Calculated properties

PBE gives the Nb4CN2(100) surface (I4/mmm) (thickness t = 11.1 Å) a surface energy of 1.59 J/m^2.
PBE+D3 predicts that ordered BiSbSe1.5Te1.5 (C2/m) has a lowest zone-centre optic mode frequency (negative when imaginary) of 39.73 cm^-1.
PBEsol gives the chalcopyrite silver thiogallate(110) surface (I-42d) (thickness t = 8.2 Å) an electron affinity (EA) of 4.43 eV.
LDA gives the (11-20) surface of MgCd2SeTe2 (P3m1) (4.5 Å film) an ionization potential (IP) of 5.89 eV.
PBE predicts that a neutral Pb-on-Cd antisite defect in PbCdTe2 (R-3m) (28 atoms/cell) has a DOS within ~0.4 eV of EF of 0.131 states/eV per atom.
WC gives Ba substituting for La in KLaTi2O6 (P4/mmm) (1 in 4) (remark: doubtful) a total spin moment ms of the cell of 0.492 μ_B and a highest spin magnetic moment among all atomic sites of 0.030 μ_B.
PBE predicts that the (010) surface of SnSiO4 (Cmmm) (9.7 Å film) has an ionization potential (IP) of 6.79 eV.
LDA gives the neutral Li vacancy in LiH (lithium hydride) (R-3m) (biaxially strained by -2.4% in the (111) plane, cell of 54 atoms) a calculated largest energy gap near the Fermi level of 2.701 eV and a calculated energy separation between the highest filled and lowest empty states of 0.000 eV.
PBEsol gives ordered MgSn0.5Si0.5N2 (Pc) a conduction-band effective mass of 0.26 m_0.
HSE06 predicts that a sheet of InGaTe2 (remark: doubtful) has an electron affinity (EA) of 3.46 eV.
PBE gives Ni incorporated on the Cu sublattice in lautite (CuAsS) (Pnma) (substituted fraction x = 1/8) a DOS within ~0.4 eV of EF of 0.190 states/eV per atom.
PBEsol gives a neutral P-on-Ga antisite defect in chalcopyrite Ga0.5Al0.5P (32-atom cell, chemical potentials of the pure elements) a formation energy E_f of 2.48 eV.
PBEsol gives a neutral Se-on-S antisite in a sheet of WSSe (36-atom cell, from the pure elements) (remark: doubtful: it includes the strain energy of another functional's geometry) a formation energy E_f of 0.59 eV.
r2SCAN+D3(BJ) gives the (11-20) facet of MgGeN2 (magnesium germanium nitride) (R3m) (thickness t = 4.8 Å) an electron affinity (EA) of 4.32 eV.
WC predicts that the (110) facet of NbP (niobium phosphide) (I41md) (thickness t = 10.6 Å) (remark: doubtful: it includes the strain energy of another functional's geometry) has a surface energy of 2.46 J/m^2.
PBE predicts that TlSe-type thallium indium ditelluride has a bulk elastic modulus of 19 GPa. As measured, TlInTe2 (I4/mcm) has a bulk modulus of 19.4 GPa (tetragonal TlSe-type (B37), powder, high-pressure synchrotron XRD).
PBE predicts that P substituting for Si (site 2 of 3) in Ge11Si3 (Cm) (1 in 9) has an a-axis length of 6.998 angstrom, a cell length b of 4.050 angstrom, a unit cell dimension c of 23.09 angstrom, an average distance from the dopant site to its 4 nearest neighbors of 2.469 angstrom and an atomic volume change ΔΩ/Ω0 of 0.794 %.
LDA gives a neutral Cu-on-Sn antisite defect in Cu2ZnSnSe4 (CZTSe) (I-42m) (32-atom cell, chemical potentials of the pure elements) (remark: doubtful: it includes the strain energy of another functional's geometry) a formation energy E_f of 1.61 eV.
r2SCAN predicts that Mg incorporated on the Ti sublattice (site 2 of 3) in Ti4Mo4C5 (Cm) (substituted fraction x = 1/8) has a ΔE_sub of 1.80 eV.
PBEsol gives the neutral Mn vacancy (site 2 of 2) in Mn3NiF8 (P2/m) (24-atom cell, chemical potentials of the pure elements) (remark: doubtful) a formation energy E_f of 1.32 eV.
LDA+U gives a sheet of InCr3O4Cl4 (Pmm2) (2-layer stack) (remark: doubtful) an electron affinity (EA) of 5.13 eV.
PBEsol predicts that the neutral Se vacancy (site 3 of 3) in beta-digallium triselenide (30 atoms/cell) has a calculated largest energy gap near the Fermi level of 1.208 eV and a calculated energy separation between the highest filled and lowest empty states of 1.208 eV. Experiment gives undoped Ga2Se3 (β, Cc) a band gap of 2.04 eV (77 K, indirect, electroabsorption).
PBEsol gives the (001) facet of K3SbS4 (potassium thioantimonate) (I-43m) (thickness t = 19.2 Å) an average distance from each atom to its closest neighbor of 2.648 angstrom, a distance between the top and bottom atomic planes of the slab of 17.88 angstrom and a shortest interatomic distance d_min of 2.342 angstrom.
r2SCAN gives the GeCSi6(010) surface (Cm) (thickness t = 3.7 Å) an ionization potential (IP) of 5.22 eV.